Simulation summary

## lead bromide in P42/mnm
PET-OMAD-S (machine-learned potential) results
volume per atom: 37.5 Å³ per atom
measured: PbBr2 (Pnma): volume 30.32 Å³/atom (diffraction)

## CSi2 in I-4m2
GFN1-xTB (tight binding) results
K0: 152 GPa

## In2AlGaO6 in R3, -1% biaxial strain in the (0001) plane
HSE06@PBE results
calculated lowest direct band-gap energy E_dir: 3.598 eV

## B1 strontium sulfide, uniaxial strain ∥ [001]: +2%
GGA-PBEsol results
remark: without LO-TO splitting
highest-frequency Γ mode without LO–TO splitting: 187 cm⁻¹
measured: unstrained SrS (Fm-3m): zone-centre TO phonon 185 cm⁻¹

## TaMo3N2 in C2/m
PET-OMat-S (machine-learned potential) results
remark: without LO-TO splitting
highest-frequency Γ mode without LO–TO splitting: 639 cm⁻¹

## chalcopyrite magnesium germanium phosphide
HSE06@PBE results
calculated lowest direct band-gap energy E_dir: 2.148 eV
measured: MgGeP2 (sphalerite, F-43m): band gap 2.0 eV

## ThCo2 in P6/mmm
rVV10 results
Fermi-surface average of vF: 1.320 10⁵ m/s

## BaI2 in R-3m
optB88-vdW results
calculated lowest direct band-gap energy E_dir: 3.890 eV

## Si3GeSn2 in Imm2
r²SCAN results
volume per atom: 24.9 Å³ per atom

## SnRuAs2 in R3m, at 2 gigapascals
GGA-PBE results
volume per atom: 24.1 Å³ per atom

## fcc tantalum
GGA-PBEsol results
volume per atom: 18.2 Å³ per atom
measured: Ta (P-421m): volume 18.41 Å³/atom (diffraction)

## cubic SrVO3 in Pm-3m, spins antiparallel between neighbouring (111) planes
GGA-PBE results
density of states within about 0.4 eV of the Fermi energy: 0.341 states/eV per atom

## TiTaC2 in R-3m
r²SCAN results
remark: doubtful: it includes the strain energy of another functional's geometry
formation energy: -0.93 eV/atom

## KLuHf2O6 in Amm2, at 15 GPa
GGA-PBEsol results
electron band mass: 0.89 m_0

## ScInN2 in P4/mmm
GGA-PBE results
remark: doubtful: it includes the strain energy of another functional's geometry
formation energy: -0.73 eV/atom

## CuPt-ordered InAlP2 in R3m
GGA-PBE results
formation energy: -0.40 eV/atom

## IrSe2 in P-3m1, -1.2% biaxial strain in the (0001) plane
PBE+D3(BJ) results
volume per atom: 19.2 Å³ per atom
measured: unstrained IrSe2 (Pnma): volume 19.35 Å³/atom (diffraction)

## Sn4S5Se3 in P3m1, (0001) biaxial strain, ε = -1%
PBE+D3(BJ) results
length of lattice vector a: 3.692 Å
c: 23.84 Å
density: 5.145 g/cm³
average nearest-neighbor distance ⟨dNN⟩: 2.624 Å
minimum first-shell distance around S: 2.588 Å
longest S–neighbour distance in the first coordination sphere: 2.595 Å

## Ni6SbTe2 in I4mm
LDA results
volume per atom: 14.5 Å³ per atom

## WMo in R-3m, at 6 gigapascals
LDA results
calculated band gap: 0.00 eV

## Ga2PAs in C2/m
revPBE results
volume per atom: 23.7 Å³ per atom

## copper(I) fluoride in F-43m
SevenNet-l3i5 (machine-learned potential) results
ΔE relative to I4/mmm: 138.2 meV/atom

## Rb2LiBiCl6 in P4/mmm
PET-MAD-S 1.6 (machine-learned potential) results
c44: 8.13 GPa

## TiSiC2 in R3m
PET-MAD-S 1.6+D3(BJ) (machine-learned potential) results
volume per atom: 11.5 Å³ per atom

## GaAl3As3Sb in R3m
LDA results
formation energy: -0.35 eV/atom

## WNbS2Se2 in P-6m2
GFN1-xTB (tight binding) results
remark: without LO-TO splitting
highest-frequency Γ mode without LO–TO splitting: 433 cm⁻¹

## molysite (ferric chloride)
LDA results
remark: doubtful
harmonic mean of the directional hole effective masses: 4.476 m_0

## Ca2LaMn4O8 in Amm2
PBE+U results
length of lattice vector a: 3.755 Å
lattice constant b: 4.148 Å
c: 27.52 Å

## WMo3Si8 in C2/m, (001) biaxial strain, ε = +0.8%
SevenNet-l3i5 (machine-learned potential) results
elastic strain energy: 1.625 meV/atom
mean in-plane stress σ∥ (positive = tensile): 2.353 GPa

## gold in Fm-3m
GGA-PBE results
density of states within about 0.2 eV of the Fermi energy: 0.292 states/eV per atom
Fermi-surface average of vF: 13.26 10⁵ m/s
polycrystalline shear modulus in the Voigt-Reuss-Hill approximation: 18.88 GPa
isotropic Young's modulus in the Voigt–Reuss–Hill (VRH) scheme: 54.20 GPa
c11: 154.5 GPa
c12: 132.0 GPa
measured: shear modulus 28 GPa (hard), Young's modulus 78.5 GPa (300 K), C11 196 GPa (single crystal), C12 157 GPa (fcc)

## La5Sb3 in P63/mcm
GGA-PBE results
minimum optical phonon frequency ω_min at the Γ point (imaginary modes negative): 49.30 cm⁻¹

## MgZnO2 in C2/c
GGA-PBE results
remark: doubtful: it includes the strain energy of another functional's geometry
energy per atom referenced to the C2/m atomic arrangement: -0.071 meV/atom